crystal, space group, system, theory, remark, result, expt.
hexagonal cadmium sulfide, -, -, RPBE, -, calculated VBM–CBM gap 1.20 eV, band gap 2.5 eV (298 K)
Ag2MoO4, Fd-3m, -, r²SCAN+D4, -, formation enthalpy -1.34 eV atom⁻¹, formation enthalpy -206.6 kcal/mol (298 K)
SrB6, Pm-3m, -, PBE, -, average volume per atom 10.6 Å³ per atom, -
Y-123 (yttrium barium copper oxide), -, -, r²SCAN+D3, "the same as without the splitting, since it is a metal in r²SCAN+D3", ω_max(Γ) with LO-TO splitting 587 cm^-1, -
Rh2O3, R-3c, -, optB86b-vdW, -, formation enthalpy -0.83 eV atom⁻¹, Rh2O3 (phase not stated): formation enthalpy -91.5 kcal/mol (298 K)
hexagonal P4O10, R3c, -, r²SCAN+D4, -, formation enthalpy -2.09 eV atom⁻¹, formation enthalpy -3009.9 kJ/mol (H (hexagonal))
cubic scandium oxide, #206, at the r2SCAN geometry, QSGW, -, calculated VBM–CBM gap 7.90 eV, band gap 5.7 eV
ilmenite FeTiO3, R-3, -, "PET-OMATPES (a learned potential that was trained on r²SCAN), at its own relaxed structure and not DFT's", -, formation enthalpy -2.51 eV atom⁻¹, "formation enthalpy -1231.9 kJ/mol (ilmenite, 298.15 K)"
rhodochrosite (manganese carbonate), #167, -, vdW-DF3-opt2, -, bulk modulus K 106 GPa, "bulk modulus 107 GPa (calcite structure, powder, 300 K, high-pressure energy-dispersive XRD)"
Na2Ti3O7, P21/m, -, PBE, the highest polar mode's, transverse optical phonon frequency at the Γ point 871 cm^-1, -
thorium(IV) nitride, #166, -, B3LYP, -, calculated VBM–CBM gap 2.99 eV, band gap 1.7 eV
osmium sesquisilicide, #60, -, r2SCAN, -, atomization energy per atom 6.46 eV atom⁻¹, -
C15 YIr2, Fd-3m, -, PBE, -, formation enthalpy -0.81 eV atom⁻¹, "formation enthalpy -178 kJ/mol (give or take 0.029, by direct-synthesis calorimetry)"
Al4W, #8, -, PBE+D3, -, net magnetic moment μ 0.00 μ_B/atom, -
rutile magnesium fluoride, -, -, "PET-MAD, harmonic, on a structure that the potential relaxed and DFT didn't", without LO-TO splitting, top zone-centre optical mode 525 cm^-1, "highest zone-centre phonon 511.2 cm⁻¹ (rutile, single crystal, 300 K, Raman spectroscopy)"
LiCu3TiS4, P-43m, -, HSE06, -, average volume per atom 18.7 Å³ per atom, -